| Formula | Space group | Case | Method | Remark | Result | lab value |
|---|---|---|---|---|---|---|
| Al<sub>4</sub>Co | I4/m | - | GGA-PBEsol | - | compression modulus 122 GPa | - |
| BIn<sub>3</sub>N<sub>2</sub>P<sub>2</sub> | P-4m2 | +0.75% biaxial strain in the (001) plane | HISS+SOC | - | E(ε) − E(0) 1.051 meV atom⁻¹; half-trace of the in-plane stress tensor (compression negative) 1.379 GPa | - |
| Zr3Ti3Ge2Sb | P-62m | - | HISS | - | electronic density of states near the Fermi level (within about 0.2 eV) 0.274 states/eV per atom | - |
| H<sub>5</sub>KNa<sub>4</sub> | R-3m | - | r²SCAN+SOC | - | volume per atom 15.3 Å³/atom | - |
| C<sub>5</sub>GeSi<sub>6</sub> | P31m | +3% shear strain between [1-100] and [0001] | DFT-LDA | - | computed min. direct gap 1.396 eV | - |
| Mg<sub>2</sub>Se<sub>4</sub>Si | I-42m | - | MS-PBEl | - | electron effective mass m* 0.26 m0 | - |
| Lu<sub>4</sub>O | Pm-3m | - | r²SCAN | - | volume per atom 22.1 Å³/atom | - |
| Au<sub>8</sub>MoW | Cmmm | - | HSE | - | electronic density of states near the Fermi level (within about 0.2 eV) 0.380 states/eV per atom | - |
| titanium trialuminide | Pmmm | - | PET-OMAD-S (machine-learned potential) | - | volume per atom 15.9 Å³/atom | - |
| AgAlAsAuS<sub>4</sub> | P1 | - | GGA-PBEsol | - | avg. distance from Au to its 4 NNs 2.626 Å | - |
| H<sub>2</sub>I<sub>5</sub>In | P1 | - | rVV10 | - | harmonic mean of the directional hole effective masses 0.664 m0; VRH shear modulus G 5.63 GPa; modulus of elasticity (Hill average) 14.22 GPa; VRH Poisson's ratio 0.262 | - |
| CoZr<sub>5</sub> | P4/mmm | - | EAM (force field) | without LO-TO splitting | top zone-centre optical mode 211 1/cm | - |
| AsO<sub>5</sub>Ta | P4/nmm | - | HSE | - | computed min. direct gap 6.081 eV | - |
| Ir<sub>3</sub>NiRu<sub>2</sub>Sc<sub>6</sub> | C2/m | - | r²SCAN+SOC | - | electronic density of states near the Fermi level (within about 0.4 eV) 0.334 states/eV per atom | - |
| CdNaO<sub>2</sub>Rb | C2/m | - | B3LYP | - | lowest zone-centre optic mode frequency (negative when imaginary) 38.46 1/cm | - |
| samarium oxide bromide | P4/nmm | - | HSE | doubtful: it relaxed to a cell whose proportions differ from the given one's by over 8% | volume per atom 23.1 Å³/atom | volume = 20.50 Å³/atom (diffraction) |
| Hg<sub>2</sub>Mg<sub>2</sub>Se<sub>3</sub>Te | P3m1 | +2% biaxial strain in the (0001) plane, other dimensions held | r²SCAN | - | lowest zone-centre optic mode frequency (negative when imaginary) 19.94 1/cm | - |
| Ge2SeTe | R3m | - | r²SCAN+rVV10 | - | heat of formation -0.07 eV per atom | - |
| CoNbPdSi<sub>2</sub> | I-4m2 | - | PET-OMat-S (machine-learned potential) | - | VRH shear modulus G 73.48 GPa; modulus of elasticity (Hill average) 194.5 GPa; elastic modulus C<sub>11</sub> 261.4 GPa; elastic modulus C<sub>12</sub> 148.6 GPa; elastic modulus C<sub>13</sub> 130.6 GPa; elastic modulus C<sub>33</sub> 310.1 GPa | - |
| AgBiBr<sub>6</sub>Li<sub>2</sub> | R3 | +3% biaxial strain in the (0001) plane, other dimensions held | r²SCAN | - | lowest zone-centre optic mode frequency (negative when imaginary) 36.84 1/cm; relative permittivity ε<sub>r</sub> (electronic contribution, averaged over directions) 4.241; mean long-wavelength refractive index 2.059; double refraction (n<sub>e</sub> − n<sub>o</sub>) -0.006 | - |
| Ta4InGeN2 | P-6m2 | - | optB86b-vdW | - | electronic density of states near the Fermi level (within about 0.2 eV) 0.426 states/eV per atom | - |
| Mg2NiAu4 | I4/mmm | - | HSE | - | electronic density of states near the Fermi level (within about 0.2 eV) 0.245 states/eV per atom | - |
| Ga<sub>2</sub>N<sub>4</sub>SnZn | I-4 | - | PET-OMAD-S+D3(BJ) (machine-learned potential) | - | volume per atom 12.1 Å³/atom | - |
| O<sub>4</sub>Ra<sub>3</sub>Sr | Cmmm | - | DFT-LDA | - | electron effective mass m* 0.50 m0 | - |